RbBa$_{7}$Sc$_{4}$Nb$_{4}$O$_{24}$ (P$\bar{4}$3m) was studied in DFT-PBEsol, where its B$_{0}$ equals 156 GPa.
TiCr$_{4}$As$_{3}$S (C2/m) was studied in DFT-PBEsol, where its B$_{0}$ equals 154 GPa.
the lithium strontium bismuth selenide LiSr$_{2}$BiSe (P6$_{3}$/mmc) was studied in DFT-r2SCAN, where its B$_{0}$ equals 37 GPa.
Within DFT-r2SCAN, Zn2TeS (Cm) is found to have a B$_{0}$ of 61 GPa.
Within DFT-r2SCAN, Ti$_{4}$Ge$_{2}$N$_{3}$ (P6$_{3}$/mmc) is found to have a B$_{0}$ of 197 GPa.
Within r²SCAN+U, ZnCr2O4 (Fd-3m) is found to have a B$_{0}$ of 199 GPa. In the lab, ZnCr2O4 (Fd-3m) shows a bulk modulus of 183.1 GPa (spinel).
Within DFT-r2SCAN, Lu2NiSb2 (R3m) is found to have a B$_{0}$ of 84 GPa.
Within DFT-PBEsol, BaLaPd4GeSi3 (P4/nmm) is found to have a B$_{0}$ of 76 GPa.
intermetallic NiCu$_{2}$In$_{4}$Sn$_{2}$ (P$\bar{3}$m1) was studied in DFT-PBEsol, where its B$_{0}$ equals 77 GPa.
Zr2TaC3 (P-3m1) was studied in DFT-r2SCAN, where its B$_{0}$ equals 265 GPa.
Zr3InN (Cmcm) was studied in DFT-r2SCAN, where its B$_{0}$ equals 134 GPa.
the barium manganese oxide BaMn$_{4}$O$_{8}$ (I4/m) was studied in DFT-r2SCAN, where its B$_{0}$ equals 176 GPa.
SnSbF7 (P-1) was studied in DFT-r2SCAN, where its B$_{0}$ equals 18 GPa.
Within r²SCAN+rVV10, alpha-cadmium diphosphide is found to have a B$_{0}$ of 65 GPa.
the zinc indium telluride Zn$_{5}$InTe$_{6}$ (R3m) was studied in DFT-r2SCAN, where its B$_{0}$ equals 45 GPa.
Within DFT-r2SCAN, Zr25Te48 (P-31m) is found to have a B$_{0}$ of 24 GPa.
the barium chromium oxide Ba$_{5}$Cr$_{2}$O$_{7}$ (Immm) was studied in DFT-r2SCAN, where its B$_{0}$ equals 90 GPa.
Within DFT-r2SCAN, Cu$_{2}$W$_{4}$O$_{11}$Te$_{2}$ (I4/mmm) is found to have a B$_{0}$ of 127 GPa.
the cobalt tantalum selenide Co$_{24}$TaSe$_{50}$ (C2/m) was studied in r²SCAN+rVV10, where its B$_{0}$ equals 63 GPa.
intermetallic Sc$_{5}$Pt$_{2}$In$_{4}$ (Pbam) was studied in DFT-r2SCAN, where its B$_{0}$ equals 90 GPa.
Within r²SCAN+D4, germanium monosulfide (R$\bar{3}$m) is found to have a B$_{0}$ of 33 GPa. As measured, GeS (alpha-SnS type, Pnma) has a bulk modulus of 40.7 GPa.
the niobium molybdenum cobalt silicide NbMo$_{3}$Co$_{4}$Si$_{4}$ (Pm) was studied in DFT-r2SCAN, where its B$_{0}$ equals 245 GPa.
Within DFT-r2SCAN, CMoN₂Nb₂ (Amm2) is found to have a B$_{0}$ of 340 GPa.
the cesium yttrium antimonide Cs$_{6}$YSb$_{3}$ (P2$_{1}$/m) was studied in r²SCAN+rVV10, where its B$_{0}$ equals 13 GPa.